Calculated properties

WVCr2O8 (C2/m) by r2SCAN+U fit to orders -> spin-wave stiffness by the fit to orders 35 meV Å²
cubic perovskite SnRbBr3 (Pm-3m) by r2SCAN+rVV10 -> density 3.87 g/cm³, energy above competing phases 55 meV/atom, cohesive energy 3.01 eV/atom
NiAgF3 (Pnma) by DFT (PBE) -> largest atomic moment 1.58 μB, magnetisation 0.00 T, lead of parallel spins over the best other order -126 meV per magnetic atom
CaLi2SiO4 (I-42m) by r2SCAN meta-GGA -> formation energy -2.91 eV per atom
Ta2RhIrSn2 (P-4m2) by r2SCAN+rVV10 -> formation energy -0.57 eV per atom
CrZnSe2 (I-42d) by DFT (PBE) -> formation energy -0.39 eV per atom
AuK2P (Cmcm) by DFT (PBE) -> volume 29.1 Å³ per atom [measured: volume 27.90 Å³/atom (diffraction)]
MnKAs (P4/nmm) by r2SCAN with spin-orbit coupling in second variation -> anisotropy constant K in r2SCAN 0.50 MJ/m³, anisotropy energy per magnetic atom in r2SCAN 0.229 meV, orbital moment of the most magnetic atom in r2SCAN 0.012 μB
Na2CdO2 (Pnc2) by r2SCAN meta-GGA -> computed least direct gap 1.39 eV
Cd3As2 (Pn-3m) by r2SCAN+rVV10 -> density 6.33 g/cm³, energy above competing phases 172 meV/atom, cohesive energy 2.00 eV/atom, states at Fermi level 0.10 per eV per atom [measured: Cd3As2 (I41/acd): density 6.25 g/cm³ (300 K, X-ray)]
TiThGeO6 (P312) by HSE06 hybrid DFT -> net magnetic moment 0.00 μB per atom
LiBO2 (C222) by r2SCAN meta-GGA -> formation energy -2.48 eV per atom [measured: LiBO2 (P21/c): formation enthalpy -2.6409 eV/atom (298.15 K)]
MnVB8 (P2_12_12) by DFT (PBE) -> density 4.28 g/cm³, energy above competing phases 46 meV/atom, cohesive energy 6.25 eV/atom, states at Fermi level 0.20 per eV per atom
Mn2Li4Sb3 (Cc) by r2SCAN meta-GGA -> volume 22.6 Å³ per atom
MgZrSe2 (P63/mmc) by HSE06 hybrid DFT -> computed band gap 0.68 eV
ZnPt2Ni (I4/mmm) by r2SCAN meta-GGA -> net magnetic moment 0.34 μB per atom
CoSb2O6 (P-31m), double counting: following, kelvin: 1200 by PBEsol+DMFT at 1200 K -> magnetic ions' share of the states at the poorer edge of the gap by DMFT, taken as 0 if there is no gap or a wide band sets it 0.0 %
Mg3Mn2FeGe3 (Pmmn) by r2SCAN meta-GGA -> density 4.98 g/cm³, energy above competing phases 22 meV/atom, cohesive energy 3.35 eV/atom, states at Fermi level 0.29 per eV per atom
BiBaLi (P6_3/mmc) by r2SCAN meta-GGA -> volume 33.6 Å³ per atom
LiFeScS3 (P6322), element: Fe by r2SCAN+U (U by linear response) -> band gap by r2SCAN with its own U alone 3.05 eV
MnYB4 (Pbam) by r2SCAN meta-GGA -> largest atomic moment 2.22 μB, magnetisation 0.00 T, size of the spin polarisation at Fermi level 0.0 %, lead of parallel spins over the best other order -18 meV per magnetic atom
Cs2O (Pnma) by HSE06 hybrid DFT -> computed band gap 1.97 eV [measured: Cs2O (R-3m): band gap 2.0 eV (n-type)]
AgCuF4 (P21/c) by a test of r2SCAN+rVV10's magnetic order (no splitting calculated) -> mean altermagnetic splitting in HSE06 0.000 eV
Cd2Cs3F7 (I4/mmm) by HSE06 hybrid DFT -> computed band gap 5.83 eV
Ni4Th3Sb4 (I-42m) by HSE06 hybrid DFT -> computed least direct gap 1.19 eV
PaK3Se4 (Cmcm) by r2SCAN+rVV10 -> computed band gap 1.61 eV
Fe2CuTlS4 (P4_122) by r2SCAN+rVV10 -> largest atomic moment 3.32 μB, magnetisation 0.00 T, lead of parallel spins over the best other order -465 meV per magnetic atom
MgS (P3m1) by r2SCAN meta-GGA -> net magnetic moment 0.00 μB per atom
BaCaBe4N4 (Cccm) by r2SCAN+rVV10 -> computed band gap 2.13 eV
TaSbO3 (C2/m), start: r²SCAN by GW (G0W0@r2SCAN) -> computed band gap 1.83 eV
GaCoZr (Pnma) by DFT (PBE) -> density 7.75 g/cm³, energy above competing phases 26 meV/atom, cohesive energy 5.15 eV/atom, states at Fermi level 0.71 per eV per atom
AgNaF3 (Pnma) by r2SCAN meta-GGA -> computed band gap 0.49 eV